Simulation summary

- columbium (Nb) (space group Pm3̄n, no. 223): PET-OMat-S (machine-learned potential) atomic volume 18.8 Å^3/atom [expt.: Nb (Im-3m): volume = 18.07 Å³/atom (diffraction)]
- tungsten sulfide selenide (WSeS) (space group C2/m, no. 12), C2/m-type order, 65% pairs of dissimilar atoms: rev-vdW-DF2 atomic volume 19.4 Å^3/atom
- HfPtO₄ (space group I4₁md, no. 109): SevenNet-0+D3(BJ) (machine-learned potential) atomic volume 12.0 Å^3/atom
- MgFe₂B₂ (space group I4/mmm, no. 139): HSE06 (remark: not the ground state; doubtful) atomic volume 10.6 Å^3/atom
- Ba₂Ag₄InSi₃ (space group P4̄m2, no. 115): PBEsol atomic volume 22.2 Å^3/atom
- Nb₂V₂C₃ (space group C2/m, no. 12): r2SCAN atomic volume 11.4 Å^3/atom
- high-pressure clinoenstatite (MgSiO3) (space group C2/c), -1% biaxial strain in the (100) plane: PBEsol atomic volume 10.0 Å^3/atom [expt.: unstrained MgSiO3 (Pbca): volume = 10.39 Å³/atom (diffraction)]
- Rb₂KI₃Br₆ (space group C2/m, no. 12): PBEsol+D3(BJ) atomic volume 32.9 Å^3/atom